- tantalum niobium silicide (Ta2NbSi2) (space group P4/mbm): DFT-HSE06 mean atomic volume 16 A^3/atom
- lithium chromium oxide (Li2CrO2) (space group P-3m1): MACE-MPA-0 (machine-learned potential) (remark: not the ground state) mean atomic volume 13 A^3/atom
- ZnCd2HgSe4 (space group Cm): LDA+U mean atomic volume 26 A^3/atom
- intermetallic Mo2IrZn (space group P4/mmm): DFT-HSE06 mean atomic volume 15 A^3/atom
- intermetallic Ti2Co2Al (space group Immm): DFT-PBEsol mean atomic volume 13 A^3/atom
- Hf8Pd (space group I4/mmm): DFT-PBEsol mean atomic volume 21 A^3/atom
- ZnAsS3 (space group C2/m): r2SCAN+rVV10+SOC mean atomic volume 21 A^3/atom
- C15 ZrNi2: mBEEF mean atomic volume 14 A^3/atom; vs experimental value: volume = 13.84 Å³/atom (diffraction)
- intermetallic LaMg2Cu2 (space group I4/mmm): optB88-vdW mean atomic volume 21 A^3/atom
- magnesium titanium oxide (MgTi2O4) (space group Fd-3m): vdW-DF-C09 mean atomic volume 11 A^3/atom
- MgRh2PdB (space group P4/mmm): DFT-HSE06 mean atomic volume 14 A^3/atom
- InGaAlAs3 (space group P3m1), -3% uniaxial strain along [0001]: PET-MAD-S 1.6+D3(BJ) (machine-learned potential) mean atomic volume 24 A^3/atom
- cadmium lanthanum oxide (CdLa3O) (space group Pm-3m), uniaxial [110] strain of +2%: optB88-vdW mean atomic volume 26 A^3/atom
- beryllium cadmium telluride (BeCd3Te4) (space group I-42m): DFT-PBEsol mean atomic volume 31 A^3/atom
- Lu2C3N6 (space group C2/m): DFT-r2SCAN mean atomic volume 12 A^3/atom; vs experimental value: Lu2C3N6 (R32): volume = 15.16 Å³/atom (293 K, diffraction)
- BeB2C2 (space group Pnnm): DFT-HSE06 mean atomic volume 7 A^3/atom
- Ba2MnZn2As2O2 (space group I4/mmm), +1% (001) biaxial strain: DFT-r2SCAN mean atomic volume 19 A^3/atom
- Al3GaSb4 (space group P-43m): DFT-PBEsol mean atomic volume 29 A^3/atom
- lithium barium titanium oxide (Li2BaTiO4) (space group I-42m), uniaxial [001] strain of +1.5%: PET-OMAD-S (machine-learned potential) mean atomic volume 13 A^3/atom
- GeAs (space group C2/m): r2SCAN+D3(BJ) mean atomic volume 24 A^3/atom
- Fr2NbSeCl5 (space group I4mm): DFT-r2SCAN mean atomic volume 34 A^3/atom
- indium gallium aluminum antimonide (InGa2AlSb4) (space group I-4): DFT (LDA) mean atomic volume 29 A^3/atom
- Li2PtO3 (space group C2/m), +0.75% uniaxial strain along [100]: DFT-r2SCAN mean atomic volume 9 A^3/atom
- intermetallic Ta2Al3Sn (space group Fmmm): PET-OMat-S (machine-learned potential) mean atomic volume 22 A^3/atom